Computed values

crystal; symmetry; theory; remark; result; measured
orthorhombic Y3Zn3Al2; Cmcm, orthorhombic; r²SCAN; the magnetic order is undecided; "maximum local moment m_max 0.07 μ_B; saturation magnetization 0.03 T; absolute DOS spin polarization at EF 35 %"; -
monoclinic Sr8Fe3N8; C2/m, monoclinic; r²SCAN; the magnetic order is undecided; "maximum local moment m_max 2.56 μ_B; saturation magnetization 0.00 T; absolute DOS spin polarization at EF 0.00 %; magnetic energy difference ΔE = E_other − EFM (lowest-energy other order) -5 meV per magnetic atom"; -
DyFe5B2; Immm; r²SCAN; 4f moments left out; "maximum local moment m_max 2.35 μ_B; saturation magnetization 1.32 T; absolute DOS spin polarization at EF 6 %; magnetic energy difference ΔE = E_other − EFM (lowest-energy other order) 130 meV per magnetic atom"; -
Sc2Mg; Cmcm; r²SCAN+rVV10; the magnetic order is undecided; "maximum local moment m_max 0.32 μ_B; saturation magnetization 0.17 T; absolute DOS spin polarization at EF 9 %; magnetic energy difference ΔE = E_other − EFM (lowest-energy other order) 2 meV per magnetic atom"; -
tetragonal Ba2YTi3O8; P4/mmm, tetragonal; r²SCAN; the magnetic order is undecided; "maximum local moment m_max 0.07 μ_B; saturation magnetization 0.02 T; absolute DOS spin polarization at EF 4 %"; -
tetragonal MgMn2Ni9; P4/mmm, tetragonal; r²SCAN; -; "maximum local moment m_max 3.51 μ_B; saturation magnetization 1.02 T; absolute DOS spin polarization at EF 33 %; magnetic energy difference ΔE = E_other − EFM (lowest-energy other order) 8 meV per magnetic atom"; -
Pd3Ag2; R-3m; r²SCAN; the magnetic order is undecided; "maximum local moment m_max 0.35 μ_B; saturation magnetization 0.10 T; absolute DOS spin polarization at EF 51 %; magnetic energy difference ΔE = E_other − EFM (lowest-energy other order) 0.0 meV per magnetic atom"; -
Ag24Mg7InF48; P-1; r²SCAN; the magnetic order is undecided; "maximum local moment m_max 0.54 μ_B; saturation magnetization 0.08 T; absolute DOS spin polarization at EF 100 %; magnetic energy difference ΔE = E_other − EFM (lowest-energy other order) 1 meV per magnetic atom"; -
Pb15CuZr16O48; P1; r²SCAN; the magnetic order is undecided; "maximum local moment m_max 0.62 μ_B; saturation magnetization 0.01 T; magnetic energy difference ΔE = E_other − EFM (lowest-energy other order) 0.0 meV per magnetic atom"; -
tetragonal nickel rhodite (NiRh2O4); I41md, tetragonal; r²SCAN+U; -; "maximum local moment m_max 1.63 μ_B; saturation magnetization 0.00 T; magnetic energy difference ΔE = E_other − EFM (lowest-energy other order) -1 meV per magnetic atom"; -
Ca8Mn8VSi7O32; Cm; HSE06; the magnetic order is undecided; "maximum local moment m_max 4.27 μ_B; saturation magnetization 0.02 T; magnetic energy difference ΔE = E_other − EFM (lowest-energy other order) -16 meV per magnetic atom"; -
NaVO2; R-3m; r²SCAN; the magnetic order is undecided; "maximum local moment m_max 1.46 μ_B; saturation magnetization 0.00 T"; NaVO2 (C2/m): ordered moment 0.98 μB (powder, for V)